Calculated properties

* C2N2O6Se2 (C2/c): r2SCAN+D3(BJ)-ATM V/N 14.0 Å^3/atom
* RuPt6Ag3 (P3m1): GGA-PBEsol V/N 15.3 Å^3/atom
* ZrTi3O8 (Pm), +1.2% uniaxial strain along [010]: r²SCAN V/N 12.2 Å^3/atom
* Li2SnGeSe4 (I-42m): AM05 V/N 22.9 Å^3/atom
* CaAg2Sn2 (I4/mmm): PET-OMat-S (machine-learned potential) V/N 25.3 Å^3/atom
* SrTiO3 (I4/m), -2% biaxial strain in the (001) plane: GGA-PBEsol V/N 13.5 Å^3/atom [measured: unstrained SrTiO3 (Pm-3m): volume 11.85 Å³/atom (diffraction)]
* MgCdGe (F-43m), +2.25% uniaxial strain along [111]: DFT-LDA V/N 21.2 Å^3/atom
* WCu3 (Immm): GGA-PBEsol V/N 12.4 Å^3/atom